First-principles data

[LDA] GaS (P63mc): calculated direct band gap = 1.233 eV; vs experiment: GaS (hexagonal layered, P63/mmc): smallest direct gap 3.1 eV
[HSE06@PBE] CaAl2HfO6 (R32), pressurized to 10 GPa: calculated direct band gap = 5.995 eV
[revPBE] orthorhombic CaCl2 (Pnnm): calculated direct band gap = 5.588 eV; vs experiment: band gap 10.5 eV (single crystal, XPS and quantum yield)
[HSEsol] In4PAs3 (Cmm2): calculated direct band gap = 0.268 eV
[HSE06@PBE] ZnSiN2 (R3m), +1.6% biaxial strain in the (0001) plane: calculated direct band gap = 2.029 eV
[revTPSS] PbCdSe2 (R-3m): calculated direct band gap = 0.849 eV
[PBEsol] monoclinic hafnium dioxide (P21/c): calculated direct band gap = 3.945 eV; vs experiment: smallest direct gap 5.61 eV (monoclinic, powder, 300 K, diffuse reflectance)
[r²SCAN0] ScGe2SbS5 (P3m1): calculated direct band gap = 1.830 eV
[r2SCAN] strontia (SrO) (P63/mmc): calculated direct band gap = 3.642 eV; vs experiment: SrO (NaCl structure, Fm-3m): smallest direct gap 5.79 eV (2 K, at X)
[HSE03] wurtzite Si0.5Ge0.5: calculated direct band gap = 0.849 eV
[GW (G₀W₀@PBE)] antifluorite rubidium selenide, biaxial ε∥ = +0.8%, (110) plane: calculated direct band gap = 3.484 eV
[PBE+rVV10L] zinc blende gallium(III) nitride: calculated direct band gap = 1.563 eV; vs experiment: band gap 3.23 eV (β, 300 K, direct)
[HSE06@PBE] Ba2PCl (R-3m), biaxial ε∥ = +1.5%, (10-10) plane: calculated direct band gap = 1.837 eV
[GFN1-xTB (tight binding)] GeSi5N8 (Pm), -2.25% uniaxial strain along [001], other dimensions held: calculated direct band gap = 4.499 eV
[HSE06@PBE] ordered In0.25Ga0.25Al0.5N (P-6m2), pressurized to 8 GPa: calculated direct band gap = 3.199 eV
[LDA] ZrSi2O6 (C222), pressurized to 1.5 GPa: calculated direct band gap = 5.126 eV